First-principles data

Ba2Cu3Se2Te2 (I4/mmm) by PET-OMAD-S (machine-learned potential) (remark: without LO-TO splitting) -> ω_max(Γ) 283 cm^-1
Ag₃NaC₄N₄S₄ (P1) by PET-OMAD-S (machine-learned potential) -> ΔHf 0.12 eV atom⁻¹
Hf₃Sr₄O₁₀ (I4/mmm), P = 15 GPa by r2SCAN -> reciprocal of the direction-averaged inverse hole effective mass 1.317 m_0
GaLuB₂O₆ (R-3), (0001) in-plane biaxial strain of +3% by PBEsol -> volume per atom 10.2 Å3/atom
CoOsZr₂ (R-3m), (110) biaxial strain, ε∥ = +3%, ε⊥ = 0 by HSE06 (remark: not the ground state) -> net spin moment 0.00 μB per atom
Cd₂Sn₂S₃Se (Pmm2), lattice fixed to that of Pb₂Cd₂S₃Se by HSE06 -> computed lowest direct bandgap 1.204 eV, median optical transition energy 5.042 eV
yttrium fluoride (P6₃/mmc) by LC-ωPBE -> computed lowest direct bandgap 15.96 eV
wolframite indium niobate, +0.5% [010] uniaxial strain by evGW@r2SCAN -> optical absorption threshold at 10 per micron 5.796 eV, optical reflectivity at a wavelength of 589 nm 12.53 %, optical constant n at 589 nm 2.096, extinction coefficient κ (λ = 589 nm) 0.000, optical constant n at 193 nm 3.205, extinction coefficient κ (λ = 193 nm) 0.799
Hg₅SSeTe₃ (R3m), (0001) in-plane biaxial strain of -1.6% by r2SCAN -> strain along the (0001) plane normal 1.377 %
Ga₅As₂Sb₃ (R-3m) by r2SCAN -> ΔHf 0.02 eV atom⁻¹
LaPtPb2Si (I4mm) by HISS (remark: without LO-TO splitting) -> ω_max(Γ) 399 cm^-1
Au5Zn (P-62m), -1% uniaxial strain along [0001] by optB88-vdW -> computed bandgap 0.00 eV
Ba₂NaO₆Br (Fm-3m) by PBEsol -> density 5.805 g/cc, average nearest-neighbour interatomic distance 2.068 Å, a 8.152 Å, mean distance between the bromine site and the 6 closest atoms 1.804 Å
NbLiS₂ (P-6m2) by r2SCAN -> me* 0.50 m_0
AlCdY (P6₃/mmc) by r2SCAN -> DOS within ~0.2 eV of EF 0.606 states/eV per atom
MoSnSSe₃ (Pm) by rVV10 -> DOS within ~0.2 eV of EF 0.387 states/eV per atom
Ni3Ag5 (Cmmm), spins ferromagnetic by r2SCAN (remark: doubtful) -> spin polarization near the Fermi level -49.22 %
MgCu2GeSe4 (I-4) by LDA -> volume per atom 21.7 Å3/atom
CaNi3Si2 (P6/mmm) by PBEsol -> DOS within ~0.2 eV of EF 0.624 states/eV per atom
AlGa₂PAs₂ (Imm2) by GW (G0W0 from PBEsol) -> computed bandgap 1.92 eV
CuPt₂Co₃ (C2/m), (001) biaxial strain, ε∥ = -2.25%, ε⊥ = 0 by EAM (force field) -> strain energy 17.08 meV atom⁻¹, mean biaxial stress (tension positive) -10.51 GPa
AlScLu₂O₆ (C2/m), +3% [010] uniaxial strain, lateral dimensions fixed by HSE06 -> me* 0.52 m_0
SnCd₃Pb₂Te₆ (P3m1) by PBEsol -> Hill shear modulus 22.66 GPa, isotropic Young's modulus in the Voigt–Reuss–Hill (VRH) scheme 59.14 GPa, C11 77.54 GPa, C12 34.03 GPa, C13 39.59 GPa, C33 73.53 GPa
CrP₂Se₆ (R3), (0001) in-plane biaxial strain of -1.5% by HSE06 -> computed bandgap 0.00 eV
HgZn6Se7 (R3m) by TASK -> me* 0.16 m_0
WNbSi₂C₄ (P3m1) by PET-OMAD-S (machine-learned potential) -> Hill shear modulus 38.01 GPa, isotropic Young's modulus in the Voigt–Reuss–Hill (VRH) scheme 107.6 GPa, C11 332.4 GPa, C12 125.3 GPa, C13 148.4 GPa, C33 425.5 GPa
Sn₂Mo (P6₂22) by PBEsol -> computed bandgap 0.00 eV
Os3Ge (Pm-3m) by r2SCAN -> net spin moment 0.56 μB per atom
La3ScBiSb3 (Amm2) by GAM -> ΔHf -0.63 eV atom⁻¹
V₄NO (I4₁md) by HSE06 -> DOS within ~0.4 eV of EF 0.483 states/eV per atom
V (Im-3m), +0.75% uniaxial strain along [111] by HSE06 -> computed bandgap 0.00 eV [experiment: unstrained V (Im-3m): band gap 0 eV (a metal, no gap)]
K2MgCl2I2 (I4/mmm) by HSE06 -> a 5.048 Å, cell length c 17.93 Å, density 3.106 g/cc, average nearest-neighbour interatomic distance 2.899 Å, smallest first-neighbour distance of iodine 2.921 Å, longest center-to-vertex distance in the I coordination polyhedron 2.921 Å